First-principles data

## tungsten diarsenide (WAs$_2$) (space group C2/m, #12)
PET-OMAD-S (machine-learned potential) results
cell volume per atom: 16.7 Å³/atom

## Co$_4$Fe$_3$Ni$_5$ (space group Pmm2, #25), +0.5% isotropic strain within the (001) plane
PBEsol results
cell volume per atom: 10.6 Å³/atom

## PbU (space group Pm$\bar{3}$m, #221)
rVV10 results
cell volume per atom: 28.8 Å³/atom
measured: PbU (I41/amd): volume = 27.57 Å³/atom (diffraction)

## AgIr$_5$ (space group P4/mmm, #123)
GAM results
cell volume per atom: 15.0 Å³/atom

## InO$_8$ScTa$_2$ (space group P2, #3)
r2SCAN results
cell volume per atom: 11.9 Å³/atom

## Fe$_6$GaIn (space group P4/mmm, #123)
HSE06 results
remark: doubtful: it relaxed to a cell whose proportions differ from the given one's by over 8%
cell volume per atom: 13.9 Å³/atom

## SrHgAs (space group P-6m2)
PET-OMAD-S (machine-learned potential) results
cell volume per atom: 26.7 Å³/atom

## Hg$_2$Mg$_2$S$_3$Te (space group R3m, #160)
MACE-MPA-0+D3(BJ) (machine-learned potential) results
cell volume per atom: 26.9 Å³/atom

## Mg$_2$O$_8$V$_3$ (space group C2/m, #12), -3% isotropic strain within the (001) plane
PBEsol results
cell volume per atom: 9.8 Å³/atom

## Mg2NiAl (space group P63/mmc), +1.5% uniaxial strain along [1-100]
EAM (force field) results
cell volume per atom: 19.1 Å³/atom

## Ca2Ag7AuP4 (space group Pm), -1.2% biaxial strain in the (001) plane
PBEsol results
cell volume per atom: 17.7 Å³/atom

## rutile germanium dioxide (space group P4$_2$/mnm, #136)
HSE06 results
cell volume per atom: 9.3 Å³/atom
measured: volume = 9.26 Å³/atom (diffraction)